DFT results

## NiAlP (space group F-43m), (110) slab, 11.5 Å thick film
GGA-PBEsol results
E_vac − EF: 4.48 eV

## La3Zn2Sn2 (space group Immm), neutral native tin interstitial, calculated in a cell of 35 atoms
HSE06 results
remark: doubtful: a label or description may not fit the structure that was computed
N(E) within ~0.4 eV of EF: 0.584 states/eV per atom

## SnGe6Si (space group Cm), neutral tin-site vacancy (next to 2 Ge and 2 Si), calculated in a cell of 32 atoms
HISS results
N(E) within ~0.4 eV of EF: 0.105 states/eV per atom

## BaMgAsH (space group P4/nmm)
PET-OMat-S (machine-learned potential) results
formation energy per atom: -0.81 eV atom⁻¹

## Hf2TiS4Se2 (space group P-3m1), chlorine-on-sulfur substitution (next to 3 Ti), Cl doping level: 25%
LDA results
computed energy gap between occupied and unoccupied states: 0.000 eV
computed width of the largest electronic gap close to EF: 0.226 eV

## La3B4 (space group Immm), (100) slab, 7.9 Å thick film
AM05 results
N(E) within ~0.2 eV of EF: 0.628 states/eV per atom

## Y8GaGe3Te4 (space group R-3m), neutral Te-on-Y antisite (next to 3 Ge and 3 Te), 32-atom cell, from the pure elements
HSE06 results
remark: doubtful: it includes the strain energy of another functional's geometry
formation energy: 2.75 eV

## WMo2O6 (space group P42/mnm), (001) surface, 8.1 Å film
r²SCAN results
surface energy per unit area: 1.32 J m-2

## TiVGe (space group I4/mmm), (001) slab, 20.8 Å thick film
r²SCAN+D3(BJ) results
E_vac − EF: 3.43 eV

## Ti3AlC (space group R-3m), Pb substituting for Ti, 1 in 21
LDA results
N(E) within ~0.4 eV of EF: 0.764 states/eV per atom

## Ir8Rh, slab model of the (100) surface, slab thickness ca. 8 Å, Miller indices {110} in the underlying cubic lattice, Ni substitution at the outermost Ir positions
vdW-DF-cx results
E_vac − EF: 4.77 eV

## Cr3Si (space group Pm-3n), palladium-on-chromium substitution, site fraction 1/24
r²SCAN results
ΔE_sub: 1.48 eV

## SrO2 (space group Cmcm), scandium-on-strontium substitution, site fraction 1/16
M05 results
remark: doubtful
computed width of the largest electronic gap close to EF: 3.622 eV

## Pb2HgS3 (space group C2/m), (100) surface, 6.0 Å film
HISS+SOC results
E_vac − E_CBM: 4.64 eV

## ZrTiN (space group C2/m), (001) surface, 19.7 Å film
r²SCAN+SOC results
remark: doubtful: it includes the strain energy of another functional's geometry
surface energy per unit area: 1.84 J m-2

## IrZnGa4 (space group I4/mcm), neutral antisite gallium on the iridium sublattice, 24-atom host supercell, chemical potentials taken from the elemental phases
TM results
remark: doubtful: it includes the strain energy of another functional's geometry
formation energy: 1.41 eV

## SnW2MoS8 (space group Pmm2), arsenic-on-sulfur substitution (next to 1 Mo and 2 W), site fraction 1/16
vdW-DF-cx results
N(E) within ~0.4 eV of EF: 0.334 states/eV per atom

## LaAlTa2O8 (space group Cm)
GGA-PBEsol results
modulus of rigidity (Hill average): 54.87 GPa
VRH Young's modulus: 140.6 GPa
Voigt-Reuss-Hill Poisson ratio ν_VRH: 0.281

## Ta2IrCo2 (space group P4/mbm)
PET-OMat-S (machine-learned potential) results
modulus of rigidity (Hill average): 103.5 GPa
VRH Young's modulus: 273.0 GPa
elastic constant C11: 362.7 GPa
elastic constant C12: 189.2 GPa
elastic constant C13: 197.3 GPa
elastic constant C33: 361.2 GPa

## CdGa5Al5O16 (space group Cm)
TPSSh results
computed width of the largest electronic gap close to EF: 3.682 eV
computed energy gap between occupied and unoccupied states: 3.682 eV

## Zr2ZnN (space group Cmcm)
HSE06 results
cell volume per atom: 15.6 Å^3/atom

## NaCl-type NdN
r²SCAN results
N(E) within ~0.2 eV of EF: 0.059 states/eV per atom
degree of spin polarisation around EF: 99.69 %
highest spin magnetic moment among all atomic sites: 2.714 Bohr magnetons
lab value: ordered moment 2.69 μB (for Nd, powder neutron diffraction)

## Sr3Ag2In9 (space group C2/m), neutral native indium interstitial, 28-atom host supercell, chemical potentials taken from the elemental phases
LDA results
remark: doubtful: it includes the strain energy of another functional's geometry
formation energy: 0.54 eV

## MoIn2SbO8 (space group Cmmm)
r²SCAN+D3(BJ) results
remark: not the ground state
highest spin magnetic moment among all atomic sites: 0.591 Bohr magnetons

## PdSbSe (space group P213), neutral Sb vacancy, 24-atom cell, from the pure elements
PET-OMat-S (machine-learned potential) results
formation energy: 1.52 eV

## Mg6CuGaO8 (space group P4/mmm), neutral Mg vacancy (site 1 of 3), 32-atom cell
MS-B86bl results
N(E) within ~0.4 eV of EF: 0.103 states/eV per atom

## NbB2 (space group P6_3/mmc)
RPA@r²SCAN results
formation energy per atom: -0.67 eV atom⁻¹
lab value: NbB2 (P6/mmm): formation enthalpy -251 kJ/mol (298 K)

## Ti4MoN4 (space group I4/m), (001) slab, 8.4 Å thick film
r²SCAN+SOC results
E_vac − EF: 3.05 eV

## Sc5MnCu4 (space group P4/mmm), (110) slab, 9.0 Å thick film
HSE06 results
remark: doubtful: it includes the strain energy of another functional's geometry
surface energy per unit area: 1.21 J m-2

## delafossite CuAlO2 (space group R-3m), As substituting for O, 1 in 14
SevenNet-0 (machine-learned potential) results
ΔE_sub: 6.74 eV

## In3AlAs2Sb2 (space group Amm2), neutral antisite antimony on the aluminum sublattice, calculated in a cell of 32 atoms
HSE06 results
computed width of the largest electronic gap close to EF: 0.396 eV
computed energy gap between occupied and unoccupied states: 0.396 eV

## Ni4CuAl5 (space group P4/mmm)
MACE-MPA-0 (machine-learned potential) results
cell volume per atom: 12.2 Å^3/atom